First-principles data

MS0 run on IrRu7 in Fm-3m, on the lattice of IrPt7 finished: density of states within about 0.2 eV of the Fermi level = 1.100 states/eV per atom
PBEsol run on AlCaCuY in F-43m, #216 finished: elastic Debye temperature = 306.5 K
BEEF-vdW run on Co4Si in I4/m, #87 (remark: doubtful: it includes the strain energy of another functional's geometry) finished: formation energy = -0.18 eV per atom
r2SCAN run on Al5Co in Pmmm, #47 finished: density of states within about 0.2 eV of the Fermi level = 0.418 states/eV per atom
GAM run on YCd2AsO6 in R3 (remark: doubtful: it includes the strain energy of another functional's geometry) finished: formation energy = -1.53 eV per atom
MACE-MPA-0 (machine-learned potential) run on In3MgO in Pm-3m, #221 finished: volume = 20.3 Å³ per atom
PET-OMAD-S (machine-learned potential) run on D03 AlCu3, -1% uniaxial strain along [001] finished: volume = 12.0 Å³ per atom
r2SCAN+rVV10+SOC run on I4LiRb2Tl in P2/m, #10 finished: formation energy = -1.50 eV per atom
PBEsol run on ε-Mn finished: elastic Debye temperature = 589.1 K [measured: Mn (I-43m): Debye temperature = 485 K (polycrystal, from elastic constants, ultrasonic pulse sound velocities)]
PBEsol run on BrCs2IO8 in I-4m2, #119 (remark: doubtful: the cell and its end members may not have kept one structure) finished: energy of mixing from CsO4Br and CsO4I in the I41/amd structure = 1.089 meV/atom
GW (G0W0 from HSE06) run on BiLiO6Sc2 in R3, #146 finished: calculated band gap = 4.27 eV
vdW-DF2 run on Nb3CuAu2Zn6 in Cmmm finished: density of states within about 0.4 eV of the Fermi level = 0.462 states/eV per atom
PBEsol run on CSZr2 in R3m, #160 finished: shear modulus (Hill average) = 126.4 GPa, Young's modulus (Hill average) = 307.5 GPa, elastic constant C11 = 325.5 GPa, elastic constant C12 = 90.65 GPa, elastic constant C13 = 113.0 GPa, elastic constant C33 = 342.7 GPa
rev-vdW-DF2 run on CrMo8W in P-1, #2 finished: density of states within about 0.2 eV of the Fermi level = 0.671 states/eV per atom
r2SCAN run on C4Ru3W in R3m, #160 finished: volume = 11.8 Å³ per atom
MACE-MPA-0 (machine-learned potential) run on stannite CdCu2SnTe4, +0.8% uniaxial strain along [001] (remark: without LO-TO splitting) finished: highest zone-center phonon frequency = 172 cm⁻¹ [measured: unstrained CdCu2SnTe4 (I-42m): highest zone-centre phonon = 196 cm⁻¹ (powder, Raman)]